Calculated properties

TaCe2PO8 [Cm, #8] | PBEsol0 | max. atomic spin moment ms 0.936 μ_B
wurtzite cadmium telluride [P6_3mc, #186], +0.5% uniaxial strain along [1-100] | PBE | volume per atom 36.5 Å³/atom [measured: unstrained CdTe (F-43m): volume 34.01 Å³/atom (diffraction)]
beta-silicon carbide, -0.75% uniaxial strain along [110] | GFN1-xTB (tight binding) | direction-averaged hole mass mh (harmonic mean) 0.726 m_e | ΔE vs. the undeformed cell 0.695 meV atom⁻¹ | uniaxial normal stress (compression negative) -2.663 GPa [measured: unstrained SiC (3C, F-43m): hole mass 0.45 m_e]
KEuPd5Zn5 [Cmm2] | revPBE+U | volume per atom 19.4 Å³/atom
Fe4SnGe7 [Amm2], -1% biaxial strain in the (100) plane | SevenNet-l3i5 (machine-learned potential) | ΔE vs. the undeformed cell 1.706 meV atom⁻¹ | direction-averaged in-plane stress σip (positive for tension) -1.821 GPa
fcc elemental silver | r2SCAN | C44 45.84 GPa | νH 0.369 | longitudinal wave velocity of the polycrystalline aggregate 3.736 km s⁻¹ | polycrystalline transverse sound velocity 1.702 km s⁻¹ | Debye temperature ΘD from the average sound velocity 220.8 K [measured: C44 43.7 GPa (single crystal), Poisson's ratio 0.37 (fcc), longitudinal speed of sound 3.6 km/s (approximate), transverse speed of sound 1610 m/s (298 K), Debye temperature 225 K (fcc)]
ZrTiC2 [P4/mmm] | PBE (remark: doubtful: it includes the strain energy of another functional's geometry) | ΔEf -0.81 eV atom⁻¹
ZrTi3Se6Te2 [Pm, #6] | PBE+D3(BJ) | volume per atom 22.7 Å³/atom